Calculated properties

1. AlLiO2 in Ia-3d: DFT-r2SCAN formation enthalpy -2.92 eV atom⁻¹; vs lab value: AlLiO2 (P41212): formation enthalpy -1188 kJ/mol (298.15 K, isoperibol solution calorimetry)
2. RbH in P63/mmc: DFT-r2SCAN formation enthalpy -0.24 eV atom⁻¹; vs lab value: RbH (Fm-3m): formation enthalpy -54 kJ/mol
3. Ca2Mn3O8 in R-3m: DFT-HSE06 calculated electronic band gap 3.21 eV
4. BeGa2GeN4 in Pmn2_1: evGW0 calculated electronic band gap 4.55 eV
5. ReV2W in Fm-3m, spin-orbit: if heavy: the bands' velocities (r²SCAN, with PBEsol's spin-orbit correction) ω_p (r2SCAN + SOC correction, if any) 6.43 eV
6. N4Zr5 in Cmmm: DFT-r2SCAN incompressibility 226 GPa
7. BaPd4Sb3 (010) in Cmcm: DFT-r2SCAN surface energy γ 0.50 J m⁻²
8. BBe8C3 in Pm-3m, spin-orbit: if heavy: DFT-r2SCAN ω_log 66.9 meV, London magnetic penetration depth of the defect-free crystal (r2SCAN plus any SOC correction) 47 nm, clean-limit coherence length (r2SCAN, with any SOC correction) 440 nm, relative spread of the superconducting gap over the Fermi surface (r2SCAN, with any SOC correction) 21 %, λ⟨ω²⟩ (r2SCAN, with any SOC correction) 2114 meV²
9. AsGePZn in Cc: DFT-r2SCAN electronic contribution to the dielectric constant from r2SCAN 11.81
10. Au4HgPd3Po4Te6 in C2/m: r²SCAN, intrinsic part, bands filled at 300 K intrinsic spin Hall conductivity calculated with r²SCAN 465 ħ/e S/cm, σ_SH (r2SCAN, spin ∥ spin current) 214 ħ/e S/cm
11. InSSeTl in R3m: HSE06+D3 energy relative to competing phases 18 meV atom⁻¹
12. BaPbLa2Ga2O8 in P21: DFT-r2SCAN formation enthalpy -2.72 eV atom⁻¹
13. InS in Pnnm: DFT-HSE06 calculated direct band gap 2.36 eV, calculated electronic band gap E_g with SOC included 2.35 eV; vs lab value: smallest direct gap 2.58 eV (orthorhombic, single crystal, 10 K, optical absorption), band gap 2.07 eV (β, orthorhombic, indirect)
14. Al2MgTe4 (001) in Pmm2, alt. termination: r²SCAN+rVV10 (remark: may be polar) surface energy γ 0.63 J m⁻²
15. ZnZr3 in Pm-3m: DFT-PBEsol incompressibility 103 GPa
16. N2Sc3Zn in P6_3/mmc: DFT-r2SCAN polarization-dependent reflectance difference (633 nm) 1 points, average interband ε_2 from 800 to 2500 nm 23.1, mean absorption cross section per unit volume of a small sphere in water at wavelengths from 700 to 1350 nm 8.7 μm² per μm³, mean absorption cross section per unit volume of a small sphere in water at wavelengths from 400 to 700 nm 26.2 μm² per μm³
17. Mn2O21Pb7Si6 in R3c: DFT-r2SCAN formation enthalpy -2.26 eV atom⁻¹
18. Ru2Te5Zn in Imm2: r²SCAN+rVV10 calculated density 7.78 g/cc, energy relative to competing phases 170 meV atom⁻¹, cohesion energy 3.72 eV atom⁻¹
19. AlSnAsO6 in P312: TASK calculated E_g,dir^TASK − E_g,fund^TASK 0.05 eV
20. wurtzite GaP, temperature: 900, bands: hse06, carriers: electrons, doping: 19: strained cells' stresses (r²SCAN) P-wave modulus M as provided to AMSET 164 GPa
21. GaNi4O8 in I-4m2: DFT-r2SCAN calculated electronic band gap 0.00 eV
22. BaSrPH in P21/c: an optimally tuned hybrid (PBE-based, with a spin-orbit correction) offset of the lowest direct gap above the band gap, calculated with the optimally tuned hybrid 0.29 eV
23. ordered Mg0.75Cd0.25Sb2 in C222, temperature: 900, bands: hse06, carriers: electrons, doping: 19: strained cells' levels (r²SCAN, without spin-orbit coupling) deformation potential constant E_1 for electrons 2.5 eV
24. GeOTm in P-3m1: r²SCAN with the gap of HSE06, with independent particles thin-film extinction coefficient (k) at λ = 365 nm 2.00, index of refraction of the film at 365 nm 4.13